- Ti2HfGeO8 in Cm, No. 8, In_Ti (5-fold site), 1 of 6 replaced: PBEsol (remark: doubtful) calculated widest gap near the Fermi level 2.625 eV
- CuInTe2 in I-42d: HSE06 calculated widest gap near the Fermi level 1.048 eV, calculated gap between filled and empty levels 1.048 eV; vs measured: band gap 1.06 eV
- CaMo2O4 in Imma, Cr substituting for Mo, 1 in 8: HISS calculated widest gap near the Fermi level 3.221 eV, calculated gap between filled and empty levels 3.221 eV, net spin moment of the cell 0.000 μB, largest spin moment on one atom 2.612 μB
- CoI3 in C2/m, No. 12, Cl_I (site 1 of 2), 1 of 24 replaced: HSE06 calculated widest gap near the Fermi level 1.632 eV, calculated gap between filled and empty levels 1.632 eV
- Al4ZnGeN6 in Cm, No. 8: r2SCAN calculated widest gap near the Fermi level 3.431 eV, calculated gap between filled and empty levels 3.431 eV
- SiO2 in P212121, No. 19, Te_Si (site 1 of 2), 1 of 8 replaced: HSE06 calculated widest gap near the Fermi level 5.189 eV, calculated gap between filled and empty levels 5.189 eV; vs measured: undoped SiO2 (phase not stated): band gap 9.0 eV (300 K)
- Ba3Hf2ZrO9 in P-3m1: HSE06 calculated widest gap near the Fermi level 4.981 eV, calculated gap between filled and empty levels 4.981 eV
- Sn4PbSe5 in C2/m, No. 12, v_Se[0] (next to 1 Pb and 5 Sn), 30 atoms per supercell: HSE03 calculated widest gap near the Fermi level 0.351 eV, calculated gap between filled and empty levels 0.351 eV